DFT results

defect chalcopyrite manganese thiogallate by DFT (LDA) -> computed band gap 0.8 eV; vs experiment: band gap 3.75 eV (single crystal, along c, spectroscopic ellipsometry)
Sc2ZrN2 (R-3m) by PET-OMAD-S (machine-learned potential) (remark: doubtful: it includes the strain energy of another functional's geometry) -> enthalpy of formation -1.7 eV per atom
AuAgLa2 (No. 160) by hybrid DFT (HSE06) -> D(E) averaged from about 0.2 eV below to about 0.2 eV above E_F 1.111 states/eV per atom, average Fermi velocity 2.211 10⁵ m/s
Ge13C (No. 119), (001)-plane biaxial strain: +2%, cell clamped out of plane by PET-OMAD-S (machine-learned potential) -> lowest optical phonon frequency at Γ (imaginary shown as negative) 46.71 cm^-1
Bi4Sr4Rb3K (No. 107) by hybrid DFT (HSE06) -> average volume per atom 48 A^3/atom
Al4NPAs2 (No. 38) by hybrid DFT (HSE06) -> computed band gap 0.0 eV
Mo2Hf2CN2 (No. 44), with the lattice vectors of Hf2Nb2CN2 by r²SCAN+SOC -> computed band gap 0.0 eV
ZnHg4S5 (No. 119), uniaxial strain ∥ [100]: +1%, transverse dimensions constant by DFT (r2SCAN) -> lowest optical phonon frequency at Γ (imaginary shown as negative) 15.95 cm^-1